Simulation summary

According to DFT-PBEsol, tetragonal Pt10CdSbSi2 in I4/mmm has a volume of 15.7 Å³ per atom. According to SevenNet-l3i5 (machine-learned potential), monoclinic Hf2Ti2CrN4 in Cm has a volume of 11.4 Å³ per atom. At the DFT (r2SCAN) level, a neutral strontium vacancy (5-fold site) in orthorhombic SrRuO3 in C222_1 (cell size N_atoms = 40) shows a mean outward shift of the defect site's first shell of neighbours of 0.092 Å and a largest shift of a host atom of 0.155 Å. According to r2SCAN+D3(BJ)-ATM, a rhodium substitutional on germanium (site 1 of 3) in triclinic CaGe2O5 (1/8 substitution) has a substitution energy of 3.32 eV. According to DFT-PBEsol, rhombohedral ZnO in R3m has a volume of 11.8 Å³ per atom. Experiment gives ZnO (P63mc) a volume of 11.90 Å³/atom (293 K, diffraction). According to DFT-PBEsol, a mercury substitutional on gallium (site 1 of 2) in trigonal In2GaSb3 in P3m1 (1/8 substitution) has a substitution energy of 0.54 eV. At the DFT (r2SCAN) level, Pt2PdCu3 in P4/mmm shows a density of states within about 0.2 eV of the Fermi level of 0.836 states/eV per atom. According to DFT (r2SCAN), tetragonal Sn3Sb2As in I4/mmm has a density of states within about 0.2 eV of the Fermi level of 0.395 states/eV per atom. At the DFT-PBEsol level, tetragonal Zr4RhGa in I422 shows a lowest optical phonon at the zone centre (negative if imaginary) of 75.86 cm⁻¹. According to hybrid DFT (HSE06), a neutral platinum antisite on the molybdenum site in tetragonal MoPt7 in I4/mmm (40-site supercell, μ_Pt at the Pt-rich limit) (remark: doubtful: it includes the strain energy of another functional's geometry) has a defect formation energy of -1.03 eV. According to r2SCAN+D3(BJ), monoclinic HfTi2S6 in C2/m has a density of 4.273 g/cm³, a mean distance to the nearest neighbour of 2.428 Å, a lattice constant a of 12.99 Å, a lattice constant b of 3.487 Å, a lattice constant c of 8.335 Å and a β of the conventional cell of 106.1 °. According to DFT-PBEsol, the hexagonal Zr3CoNi2Al3(10-10) surface in P-62m (5.9 Å thin film) has a surface energy of 2.31 J/m². According to DFT (r2SCAN), the cubic UGe3(111) surface in Pm-3m (4.8 Å thin film) has a work function of 3.95 eV. At the QSGW level, rhombohedral TeO3 in R-3c shows a computed widest gap near the Fermi level of 4.340 eV and a computed gap between filled and empty levels of 4.340 eV. Measurements on it find a band gap of 3.25 eV (VF3-type rhombohedral (phase I, beta-TeO3), powder). At the hybrid DFT (HSE06) level, the tetragonal FePt5(110) surface in P4/mmm (3.9 Å thin film) (remark: doubtful) shows a work function of 5.54 eV. According to hybrid DFT (HSE06), Ta3NbRu2 in Amm2 has a shear modulus (Hill average) of 95.46 GPa, a Young's modulus (Hill average) of 254.4 GPa, a highest zone-centre vibration of the computed cell of 250.2 cm⁻¹, an energy of mixing from Ta2Ru and Nb2Ru in the I4/mmm structure of -2.999 meV/atom, a Poisson's ratio (Hill average) of 0.333 and a longitudinal speed of sound in a polycrystal of 5.188 km/s. According to DFT-PBEsol, the cubic ErTl(110) surface in Pm-3m (10.6 Å thin film) has a mean distance to the nearest neighbour of 3.245 Å, a distance between the film's outermost nuclei of 8.096 Å and a shortest distance between two atoms of 3.231 Å. According to DFT (r2SCAN), an arsenic substitutional on antimony in orthorhombic CaPtSb in Pnma (with 12.5% arsenic) has a density of states within about 0.4 eV of the Fermi level of 0.372 states/eV per atom. At the DFT-PBEsol level, a palladium substitutional on aluminum in Cu2Sb-type MnAlGe in P4/nmm (1/8 substitution) shows a lattice constant a of 3.813 Å, a lattice constant c of 5.916 Å, a mean distance from the doped site to its 9 nearest neighbours of 2.657 Å and a change in volume per atom of -0.235 %. According to r2SCAN+D3(BJ), an ultrathin sheet of rhombohedral ZrTiSnS6 in R3 (1L nanosheet) (remark: doubtful) has an ionization potential of 6.75 eV. According to DFT (r2SCAN), hexagonal WMo2C3 in P-62m has a lattice constant a of 5.042 Å and a lattice constant c of 2.825 Å. At the r2SCAN+rVV10 level, a gold substitutional on ruthenium in tetragonal MoRu2Ni in P4/mmm (1/16 substitution) shows a density of states within about 0.4 eV of the Fermi level of 0.769 states/eV per atom. At the RPA@PBEsol level, monoclinic W2Co2NiRh in C2 (remark: doubtful: it includes the strain energy of another functional's geometry) shows an energy of formation of 0.05 eV per atom. At the r2SCAN+D3(BJ) level, a phosphorus substitutional on tellurium in trigonal TaMo3Se7Te in P3m1 (1/4 substitution) (remark: doubtful: the cells may differ in a second way, such as a distortion that only some of them made, so their differences needn't come from the stated change) shows a substitution energy of 0.49 eV. At the DFT-PBEsol level, a magnesium substitutional on zinc in monoclinic Cd3ZnS3Te in Cm (1/4 substitution) shows a computed widest gap near the Fermi level of 0.329 eV and a computed gap between filled and empty levels of 0.329 eV. According to hybrid DFT (HSE06), a zinc substitutional on iron in cubic perovskite SrFeO3 in Pm-3m (1/8 substitution) (remark: doubtful) has a substitution energy of 2.36 eV. According to DFT (r2SCAN), monoclinic Zr2Nb2Fe4As3P in Pm has a volume of 14.1 Å³ per atom. At the DFT (r2SCAN) level, a neutral vanadium antisite on the palladium site (site 1 of 2) in orthorhombic VPd4Cu3 in Pmma (cell size N_atoms = 32) shows a density of states within about 0.4 eV of the Fermi level of 0.649 states/eV per atom, a spin polarisation near the Fermi level of 34.18 %, a net spin moment of the cell of 10.04 μB and a largest spin moment on one atom of 2.033 μB. According to DFT-PBEsol, tetragonal Pt2AuPd5 in I4/mmm has a density of states within about 0.4 eV of the Fermi level of 1.467 states/eV per atom. At the r2SCAN+SOC level, Ca4Pd2Au in R-3m shows a volume of 25.2 Å³ per atom. At the DFT-PBEsol level, La2AsSb in P4/mmm shows a volume of 31.1 Å³ per atom. According to MS-PBEl, an oxygen substitutional on nitrogen (site 1 of 5) in trigonal Ga3Al3N5Sb in P3m1 (with 5% oxygen) has a density of states within about 0.4 eV of the Fermi level of 0.086 states/eV per atom.